First-principles data

palladium (space group Fm-3m) by r²SCAN+rVV10 -> magnetic moment 0.42 μB/atom
Nd3Ni13B2 (space group P6/mmm) by r²SCAN0 (remark: 4f moments left out) -> magnetic moment 0.02 μB/atom [lab value: Nd3Ni13B2 (phase not stated): saturation moment per atom 0.381 μB (4.2 K, at 9 T)]
CuSiO<sub>3</sub>·H<sub>2</sub>O dioptase by SCAN -> magnetic moment 0.04 μB/atom
TiB (space group Pnma) by PBEsol -> magnetic moment 0.00 μB/atom
B2 CoTi by r²SCAN+rVV10 -> magnetic moment 0.45 μB/atom
EuK<sub>2</sub>SiSe<sub>5</sub> (space group P2<sub>1</sub>/c) by revPBE -> magnetic moment 0.78 μB/atom
chromic sulfate (space group R-3) by vdW-DF2 (remark: in its own antiferromagnetic order) -> magnetic moment 0.00 μB/atom
EuKSiS<sub>4</sub> (space group P2<sub>1</sub>) by PBEsol -> magnetic moment 0.86 μB/atom
FeB-type lanthanum monosilicide (space group Pnma) by vdW-DF2 -> magnetic moment 0.00 μB/atom
β-iron(II) sulfate by revPBE (remark: in its own antiferromagnetic order) -> magnetic moment 0.00 μB/atom
B2 ruthenium aluminide (space group Pm-3m) by OFR2 -> magnetic moment 0.00 μB/atom
iron(II) bromide (space group P-3m1) by r2SCAN (remark: in its own antiferromagnetic order) -> magnetic moment 0.00 μB/atom [lab value: saturation moment per atom 1.416 μB (in a saturating field, 4.2 K, magnetization above the metamagnetic transition at 3.15 T)]
cerium hexaboride (space group Pm-3m) by B3LYP (remark: in its own antiferromagnetic order) -> magnetic moment 0.00 μB/atom
C14 Cr<sub>2</sub>Ti by rVV10 -> magnetic moment 0.00 μB/atom
Ti<sub>3</sub>GeC<sub>2</sub> MAX phase by PBE -> magnetic moment 0.00 μB/atom
rock-salt uranium nitride by PBE+D3 -> magnetic moment 0.60 μB/atom